{"compound": "monoclinic zirconium trisulphide", "space_group": "P2₁/m", "method": "optB86b-vdW", "computed energy gap [eV]": 1.1, "experiment": "optical gap = 2.2 eV (ZrSe3 type, optical absorption)"}
{"compound": "Mn2O3", "space_group": "Pbca", "method": "PBE0", "cell volume per atom [Å³/atom]": 10, "experiment": "volume = 10.43 Å³/atom (diffraction)"}
{"compound": "Ti3GeC2", "space_group": "P63/mmc", "method": "DFT-r2SCAN", "isotropic shear modulus [GPa]": 137, "E_iso [GPa]": 331, "isotropic Poisson's ratio": 0.206, "elastic stiffness coefficient c11 [GPa]": 377, "elastic stiffness coefficient c12 [GPa]": 97.5, "elastic stiffness coefficient c13 [GPa]": 98.1, "experiment": "shear modulus = 142 GPa (300 K, ultrasonic pulse echo), Young's modulus = 323 GPa (ceramic), Poisson's ratio = 0.196 (300 K, resonant ultrasound spectroscopy)"}
{"compound": "monoclinic yttrium trichloride", "space_group": "C2/m", "method": "DFT-r2SCAN", "energy required to separate the solid into free neutral atoms [eV per atom]": 4.61, "experiment": "cohesive energy = 4.64 eV per atom (heats of formation)"}
{"compound": "KLuW2O8", "space_group": "C2/c", "method": "r2SCAN+D3", "computed energy gap [eV]": 4.0}
{"compound": "zero-dimensional perovskite Cs4PbBr6", "space_group": "R-3c", "method": "revTPSS", "cell volume per atom [Å³/atom]": 45, "experiment": "volume = 42.74 Å³/atom (293 K, diffraction)"}
{"compound": "calcite-type manganous carbonate", "method": "PBE0", "isotropic shear modulus [GPa]": 46.5, "E_iso [GPa]": 122, "isotropic Poisson's ratio": 0.311, "elastic stiffness coefficient c11 [GPa]": 212, "elastic stiffness coefficient c12 [GPa]": 90.3, "elastic stiffness coefficient c13 [GPa]": 70.7, "experiment": "C11 = 224 GPa (Brillouin scattering), C12 = 93 GPa (Brillouin scattering), C13 = 76 GPa (Brillouin scattering)"}
{"compound": "AuCu3-type LuPd₃", "method": "DFT-r2SCAN", "ΔH_f [eV per atom]": -0.9}
{"compound": "orthorhombic lithium copper vanadate", "space_group": "Imma", "system": "lattice parameters and atomic positions from r2SCAN+rVV10", "method": "DFT-HSE06", "remark": "on the structure from r²SCAN+rVV10, of the electrons alone, at long wavelengths", "n": 2.07, "optical anisotropy Δn": 0.210}
{"compound": "SmAlO3", "space_group": "Pnma", "method": "optB88-vdW", "cell volume per atom [Å³/atom]": 11, "experiment": "volume = 10.46 Å³/atom (diffraction)"}
{"compound": "orthorhombic Au₃Ho", "space_group": "Pmmn", "method": "DFT-PBEsol", "lattice parameter a [angstrom]": 4.953, "cell length b [angstrom]": 6.003, "unit-cell edge length c [angstrom]": 5.077, "experiment": "a = 4.966, b = 6.06, c = 5.086 Å (diffraction, on the paper's own axes)"}
{"compound": "cubic cobalt triantimonide", "space_group": "Im-3", "method": "PBE0", "remark": "without LO-TO splitting", "top zone-centre optical mode [1/cm]": 285, "experiment": "highest zone-centre phonon = 275 cm⁻¹ (skutterudite, highest infrared-active F_u mode, far-infrared spectroscopy)"}
{"compound": "orthorhombic Ba₃Dy₂P₄S₁₆", "space_group": "Pbcn", "system": "r²SCAN-relaxed geometry", "method": "DD-r2SCANH", "remark": "4f levels left out", "computed smallest valence-to-conduction band separation at the same k-point [eV]": 4.10}
{"compound": "orthorhombic Cu₂S₄SnTl₂", "space_group": "Ibam", "method": "optB88-vdW", "cell volume per atom [Å³/atom]": 23, "experiment": "volume = 22.58 Å³/atom (175 K, diffraction)"}
{"compound": "hexagonal close-packed thulium", "method": "BEEF-vdW", "B_0 [GPa]": 48, "experiment": "bulk modulus = 46.2 GPa (hcp)"}
{"compound": "rhombohedral praseodymium orthoaluminate", "space_group": "R-3c", "method": "HSEsol", "isotropic shear modulus [GPa]": 126, "E_iso [GPa]": 317, "isotropic Poisson's ratio": 0.254, "elastic stiffness coefficient c11 [GPa]": 380, "elastic stiffness coefficient c12 [GPa]": 149, "elastic stiffness coefficient c13 [GPa]": 108}
{"compound": "tetragonal zircon bismuth vanadium tetraoxide", "space_group": "I4₁/amd", "method": "vdW-DF3-opt2", "ΔH_f [eV per atom]": -2.1}
{"compound": "monoclinic Ba₂CuO₆Te", "space_group": "C2/m", "method": "DFT-PBE", "remark": "it relaxed far from the starting structure", "highest zone-center phonon frequency with LO-TO splitting [1/cm]": 638}
{"compound": "dwornikite (NiSO₄·H₂O)", "method": "DFT-r2SCAN", "elastic stiffness coefficient c33 [GPa]": 100, "elastic stiffness coefficient c44 [GPa]": 37.3, "elastic stiffness coefficient c66 [GPa]": 27.2}
{"compound": "wittichenite (BiCu₃S₃)", "method": "LAK", "ΔH_f [eV per atom]": -0.3, "experiment": "formation enthalpy = -209.9 kJ/mol (298 K, EMF)"}
{"compound": "Ni2TiAl", "space_group": "Fm-3m", "method": "LAK", "lattice parameter a [angstrom]": 5.927, "experiment": "a = 5.865 Å (L2_1)"}
{"compound": "monoclinic CeClMoO₄", "space_group": "Pc", "method": "r2SCAN+D4", "spin moment per Ce atom [Bohr magnetons]": 0.93, "spin moment per Mo atom [Bohr magnetons]": 0.01}
{"compound": "orthorhombic heptachromium tricarbide", "method": "vdW-DF2", "ΔH_f [eV per atom]": 0.1, "experiment": "formation enthalpy = -149.2 kJ/mol (298 K, adiabatic oxygen combustion calorimetry)"}
{"compound": "pseudobrookite-type magnesium dititanate", "method": "RPBE", "isotropic shear modulus [GPa]": 68.0, "E_iso [GPa]": 177, "isotropic Poisson's ratio": 0.302, "elastic stiffness coefficient c11 [GPa]": 279, "elastic stiffness coefficient c12 [GPa]": 135, "elastic stiffness coefficient c13 [GPa]": 97.0, "experiment": "Young's modulus = 250 GPa (298 K)"}